Computed values

K2TeO3 (P63) was studied in r²SCAN+rVV10, where its mean atomic volume equals 19.4 Å³/atom. Measurements on K2TeO3 (P-3) find a volume of 20.11 Å³/atom (diffraction). Within DFT-r2SCAN, cubic La4Ga3 (I-43d, no. 220) is found to have a mean atomic volume of 29.6 Å³/atom. Within DFT-r2SCAN, orthorhombic KBC7 (Amm2, no. 38) is found to have a mean atomic volume of 13.1 Å³/atom. Within DFT-r2SCAN, cubic K2LiTlF6 (Fm-3m, no. 225) is found to have a mean atomic volume of 14.5 Å³/atom. hexagonal MgPtSn (P6_3mc, no. 186) was studied in DFT-r2SCAN, where its mean atomic volume equals 20.0 Å³/atom. MgPtBi (F-43m) was studied in DFT-r2SCAN, where its mean atomic volume equals 22.5 Å³/atom. Within r²SCAN+rVV10, tetragonal LiInTe2 (I4_1/amd, no. 141) is found to have a mean atomic volume of 27.2 Å³/atom. cubic CsLiWO4 (P2_13, no. 198) (treated as non-magnetic) was studied in DFT-r2SCAN, where its mean atomic volume equals 21.0 Å³/atom. tetragonal CaMgPd (P4/nmm, no. 129) was studied in DFT-PBEsol, where its mean atomic volume equals 22.2 Å³/atom. orthorhombic CsNbO2F2 (Amm2, no. 38) was studied in DFT-r2SCAN, where its mean atomic volume equals 17.3 Å³/atom. Within r²SCAN+rVV10, hexagonal NaMg3N (P6_3/mmc, no. 194) is found to have a mean atomic volume of 19.6 Å³/atom. trigonal Li2B3N3Br2 (P321, no. 150) was studied in rev-vdW-DF2, where its mean atomic volume equals 16.3 Å³/atom. tetragonal BaAu2O4 (I4_1/a, no. 88) was studied in DFT-r2SCAN, where its mean atomic volume equals 15.4 Å³/atom. Measurements on it find a volume of 15.14 Å³/atom (diffraction). hexagonal Mg2PtGa (P6_3/mmc, no. 194) was studied in DFT-r2SCAN, where its mean atomic volume equals 17.7 Å³/atom. Within DFT-r2SCAN, rhombohedral NaLaS2 (R-3m, no. 166) is found to have a mean atomic volume of 25.6 Å³/atom. RaZrS3 (I4/mcm) was studied in r²SCAN+rVV10, where its mean atomic volume equals 25.5 Å³/atom. tetragonal Li3MnOF3 (P4/nmm, no. 129) was studied in DFT-r2SCAN, where its mean atomic volume equals 9.0 Å³/atom. cubic MgCd (Pm-3m, no. 221) was studied in DFT-r2SCAN, where its mean atomic volume equals 20.9 Å³/atom. In experiments on MgCd (Pmma), the volume is 21.31 Å³/atom (diffraction). CsCl-type SmRh was studied in DFT-r2SCAN, where its mean atomic volume equals 21.1 Å³/atom. Experimentally, SmRh (Pm-3m) has a volume of 20.82 Å³/atom (diffraction). Bi2ZnTiO6 (R3) was studied in DFT-r2SCAN, where its mean atomic volume equals 12.8 Å³/atom. Ge3Cl4F4 (C2) was studied in r²SCAN+rVV10, where its mean atomic volume equals 21.6 Å³/atom. tetragonal SrRu2Sn2 (I4/mmm, no. 139) was studied in DFT-PBEsol, where its mean atomic volume equals 22.4 Å³/atom. cubic NaHoIn6 (Fm-3m, no. 225) was studied in DFT-r2SCAN, where its mean atomic volume equals 24.7 Å³/atom. Within r²SCAN+rVV10, rhombohedral ScCl3 (R-3, no. 148) is found to have a mean atomic volume of 25.6 Å³/atom. Experimentally, it has a volume of 26.11 Å³/atom (293 K, diffraction). trigonal Na7InS3 (P-3m1, no. 164) was studied in r²SCAN+rVV10, where its mean atomic volume equals 24.3 Å³/atom. Within r²SCAN+rVV10, AgScP2S6 (P-31c) is found to have a mean atomic volume of 21.2 Å³/atom. Experiment gives AgScP2S6 (P-31c) a volume of 21.28 Å³/atom (diffraction). Within DFT-r2SCAN, hexagonal BaPt (P6_3/mmc, no. 194) is found to have a mean atomic volume of 30.5 Å³/atom. Measurements on BaPt (P63/mmc) find a volume of 30.01 Å³/atom (293 K, diffraction). Within DFT-r2SCAN, tetragonal LiRuAl2 (P4/mmm, no. 123) is found to have a mean atomic volume of 13.9 Å³/atom. orthorhombic Li2MgF4 (Cmmm, no. 65) was studied in rev-vdW-DF2, where its mean atomic volume equals 10.4 Å³/atom. Within DFT-r2SCAN, monoclinic LaBiCu2S4 (Pm, no. 6) is found to have a mean atomic volume of 22.2 Å³/atom. rhombohedral In2Zr(BO3)2 (R-3, no. 148) was studied in DFT-HSE06, where its mean atomic volume equals 16.0 Å³/atom. Within DFT-r2SCAN, orthorhombic La2Al3Ge4 (Cmce, no. 64) is found to have a mean atomic volume of 20.8 Å³/atom.